formula, space group, system, theory, remark, result, experiment
W4S7Te, P3m1, -, rVV10, -, Hill-averaged shear modulus G_H 37.77 GPa; VRH Young's modulus 93.00 GPa; elastic stiffness constant C11 212.0 GPa; elastic stiffness constant C12 47.00 GPa; elastic stiffness constant C13 13.40 GPa, -
RuSi₃Zr₃, "C2/m, No. 12", -, PET-OMat-S (machine-learned potential), -, Hill-averaged shear modulus G_H 85.61 GPa; VRH Young's modulus 216.3 GPa; ν_VRH 0.263; polycrystalline longitudinal elastic wave velocity v_l 6.505 km/s; isotropic aggregate V_S 3.687 km/s; elastic-constant Debye temperature T_D 472.0 K, -
AuNi₃Sn₃, "Cm, No. 8", -, PET-OMat-S (machine-learned potential), -, Hill-averaged shear modulus G_H 36.28 GPa; VRH Young's modulus 97.45 GPa; ν_VRH 0.343; polycrystalline longitudinal elastic wave velocity v_l 3.938 km/s; isotropic aggregate V_S 1.925 km/s; elastic-constant Debye temperature T_D 247.2 K, -
Al₂As₅GaIn₂, "I4̄m2, No. 119", at the lattice parameters of In₂GaAl₂Sb₅, PBEsol, -, Hill-averaged shear modulus G_H 24.70 GPa; VRH Young's modulus 50.55 GPa; elastic stiffness constant C11 52.42 GPa; elastic stiffness constant C12 -2.85 GPa; elastic stiffness constant C13 3.74 GPa; elastic stiffness constant C33 44.90 GPa, -
AgCuO₃Sb, "Pc, No. 7", -, SevenNet-0+D3(BJ) (machine-learned potential), -, Hill-averaged shear modulus G_H 20.57 GPa; VRH Young's modulus 56.03 GPa; ν_VRH 0.362; polycrystalline longitudinal elastic wave velocity v_l 3.602 km/s; isotropic aggregate V_S 1.676 km/s; elastic-constant Debye temperature T_D 239.6 K, -
AlNNb, "P4/nmm, No. 129", -, BEEF-vdW, doubtful: the cell is unstable against strain in DFT, Hill-averaged shear modulus G_H 94.88 GPa; VRH Young's modulus 239.7 GPa; elastic stiffness constant C11 332.0 GPa; elastic stiffness constant C12 182.3 GPa; elastic stiffness constant C13 129.1 GPa; elastic stiffness constant C33 152.6 GPa, -
TiMo4Cu, F-43m, -, MACE-MPA-0 (machine-learned potential), -, Hill-averaged shear modulus G_H 59.56 GPa; VRH Young's modulus 158.3 GPa; elastic stiffness constant C11 214.2 GPa; elastic stiffness constant C12 124.3 GPa; elastic stiffness constant C44 71.91 GPa; ν_VRH 0.329, -
Hg₂SSe₄Zn₃, "R3m, No. 160", -, Stillinger-Weber (force field), -, Hill-averaged shear modulus G_H 25.70 GPa; VRH Young's modulus 68.04 GPa; elastic stiffness constant C11 106.6 GPa; elastic stiffness constant C12 48.91 GPa; elastic stiffness constant C13 42.68 GPa; elastic stiffness constant C33 98.58 GPa, -
Si-I, -, -, r2SCAN, -, Hill-averaged shear modulus G_H 69.36 GPa; VRH Young's modulus 168.2 GPa; elastic stiffness constant C11 168.8 GPa; elastic stiffness constant C12 61.84 GPa; elastic stiffness constant C44 82.51 GPa, "shear modulus = 68.1 GPa (isotropic-solid value), Young's modulus = 170 GPa, C11 = 165.7 GPa (diamond cubic, single crystal, 300 K, picosecond acoustics phonon imaging), C12 = 63.93 GPa (diamond, 298 K, p-type, 410 ohm cm, ultrasound), C44 = 79.6 GPa (single crystal, 298 K, adiabatic)"
As₆Cu₆Hf₂Ta, "P3̄1m, No. 162", -, PET-MAD-S 1.6 (machine-learned potential), -, Hill-averaged shear modulus G_H 46.85 GPa; VRH Young's modulus 124.4 GPa; elastic stiffness constant C11 200.3 GPa; elastic stiffness constant C12 89.78 GPa; elastic stiffness constant C13 73.75 GPa; elastic stiffness constant C33 205.5 GPa, -
V2CrIr9, P4/mmm, -, MACE-MPA-0 (machine-learned potential), -, Hill-averaged shear modulus G_H 224.3 GPa; VRH Young's modulus 553.0 GPa; elastic stiffness constant C11 598.0 GPa; elastic stiffness constant C12 221.2 GPa; elastic stiffness constant C13 219.8 GPa; elastic stiffness constant C33 586.8 GPa, -
CaCuGa₂Pd, "I4̄m2, No. 119", -, PET-OMAD-S (machine-learned potential), -, Hill-averaged shear modulus G_H 19.71 GPa; VRH Young's modulus 54.41 GPa; elastic stiffness constant C11 98.40 GPa; elastic stiffness constant C12 47.57 GPa; elastic stiffness constant C13 77.43 GPa; elastic stiffness constant C33 111.7 GPa, -
ScSbS, P4/nmm, -, PET-OMat-S (machine-learned potential), -, Hill-averaged shear modulus G_H 22.54 GPa; VRH Young's modulus 61.26 GPa; elastic stiffness constant C11 123.3 GPa; elastic stiffness constant C12 85.16 GPa; elastic stiffness constant C13 25.18 GPa; elastic stiffness constant C33 137.9 GPa, -
NbNiTa, "Fmmm, No. 69", -, SevenNet-l3i5 (machine-learned potential), -, Hill-averaged shear modulus G_H 42.47 GPa; VRH Young's modulus 119.4 GPa; ν_VRH 0.405; polycrystalline longitudinal elastic wave velocity v_l 4.788 km/s; isotropic aggregate V_S 1.911 km/s; elastic-constant Debye temperature T_D 256.7 K, -
Cd₃HgS₄, "R3m, No. 160", -, Stillinger-Weber (force field), -, Hill-averaged shear modulus G_H 36.66 GPa; VRH Young's modulus 92.07 GPa; elastic stiffness constant C11 115.0 GPa; elastic stiffness constant C12 38.08 GPa; elastic stiffness constant C13 35.14 GPa; elastic stiffness constant C33 119.2 GPa, -
CoPtW₂, "Pmmm, No. 47", at the lattice parameters of W₂IrPt, MACE-MPA-0 (machine-learned potential), -, Hill-averaged shear modulus G_H 111.3 GPa; VRH Young's modulus 280.4 GPa; ν_VRH 0.260; polycrystalline longitudinal elastic wave velocity v_l 4.513 km/s; isotropic aggregate V_S 2.571 km/s; elastic-constant Debye temperature T_D 342.5 K, -